Simulation summary

Formula	Symmetry	System	Method	Remark	Result	lab value
In4SeS3	No. 164	P-3m1 order with 17% unlike pairs	MACE-MPA-0+D3(BJ) (machine-learned potential)	-	volume per atom 28.0 Å³ per atom	-
W4Se7Te	No. 6	-0.8% biaxial strain in the (001) plane	GFN1-xTB (tight binding)	-	strain-induced change in total energy 1.475 meV atom⁻¹; average in-plane stress (tensile positive) -1.571 GPa	-
Na4H3F	P4/mmm	+1.5% shear strain between [110] and [001]	BLYP+D3(BJ)	-	lowest zone-center optical phonon frequency (negative if imaginary) 113.8 cm^-1	-
fluorite-type ScH2	Fm-3m	-	TPSS	-	calculated VBM–CBM gap 0.00 eV	-
YSc2Ga3N6	No. 156	-	HSE06 hybrid DFT	-	calculated VBM–CBM gap 1.80 eV	-
Na3PaF8	No. 139	-1.2% uniaxial strain along [001]	r2SCAN meta-GGA	-	lowest zone-center optical phonon frequency (negative if imaginary) 62.06 cm^-1; orientationally averaged electronic relative permittivity εr,∞ 2.200; directionally averaged long-wavelength refractive index 1.483; birefringence n∥ − n⊥ relative to the optic axis -0.012	-
NbVN2	No. 25	+2.25% biaxial strain in the (001) plane	PET-OMat-S (machine-learned potential)	-	strain-induced change in total energy 22.17 meV atom⁻¹; average in-plane stress (tensile positive) 15.23 GPa	-
La2CF	No. 166	-	GGA-PBEsol	-	volume per atom 18.9 Å³ per atom	-
Cd3ZnS3Se	No. 6	-	r2SCAN meta-GGA	-	me* 0.15 m_0	-
RbPbI2Br	P4/mmm	at 1.5 GPa	r2SCAN+D3(BJ)	doubtful: it includes the strain energy of another functional's geometry	enthalpy difference with respect to the Pmmm structure 24.55 meV atom⁻¹	-
Li2CoCl4	No. 65	+1% uniaxial strain along [010]	GGA-PBE	-	maximum site-projected spin moment 2.447 μB	unstrained Li2CoCl4 (Cmmm): ordered moment = 2.1 μB (for Co, 1.5 K, zero-field neutron powder diffraction)
WN	No. 194	-	DFT-LDA	-	volume per atom 9.8 Å³ per atom	WN (P-6m2): volume = 10.23 Å³/atom (diffraction)
brucite-type H2CdO2	-	-2.4% biaxial strain in the (0001) plane, other dimensions held	DFT-LDA	without LO-TO splitting	highest-frequency Γ mode without LO–TO splitting 3505 cm^-1	unstrained H2CdO2 (P-3m1): highest zone-centre phonon = 3607 cm⁻¹ (powder, infrared absorption)
AgCu3O2	No. 166	-	MACE-MPA-0+D3(BJ) (machine-learned potential)	-	polycrystalline shear modulus in the Voigt-Reuss-Hill approximation 5.49 GPa; Hill-averaged Young's modulus 16.16 GPa; elastic constant C11 108.7 GPa; elastic constant C12 77.83 GPa; elastic constant C13 83.25 GPa; elastic constant C33 115.0 GPa	-
NbW3Te8	Pm	-	r2SCAN+D3(BJ)	-	volume per atom 25.7 Å³ per atom	-
In2SbF	No. 129	-	PBE+D3	doubtful: it includes the strain energy of another functional's geometry	formation energy per atom -0.80 eV atom⁻¹	-
PtTe2	-	sheet, +2.25% uniaxial strain along a shortest lattice vector, other dimensions held	PBE0@PBE	-	conduction band minimum below the vacuum level 3.83 eV	-
PdCrO2	No. 12	-1.5% biaxial strain in the (010) plane	GGA-PBE	-	d_max from Pd to its first coordination shell 2.000 Å; strain component in the direction normal to (010) 1.319 %	-
TaFePtNi	No. 99	-	GGA-PBE	-	magnetization M 0.87 μB per atom	-
K2TaNbO6	No. 160	-	r2SCAN meta-GGA	-	calculated VBM–CBM gap 2.57 eV	KTa0.5Nb0.5O3 (alloy): band gap = 3.6 eV
SnGeO4	No. 30	+1.5% biaxial strain in the (001) plane	r2SCAN meta-GGA	-	d_max from O to its first coordination shell 2.094 Å; strain component in the direction normal to (001) -1.310 %	-
LuYGa2O6	No. 44	on the lattice of LuYAl2O6	GGA-PBEsol	without LO-TO splitting	highest-frequency Γ mode without LO–TO splitting 806 cm^-1	-
TaTiO4	No. 65	on the lattice of TaNbO4	GGA-PBEsol	-	DOS within ~0.2 eV of EF 0.503 states/eV per atom	-
AlInGa2O6	No. 164	-	GGA-PBE	without LO-TO splitting	highest-frequency Γ mode without LO–TO splitting 659 cm^-1	-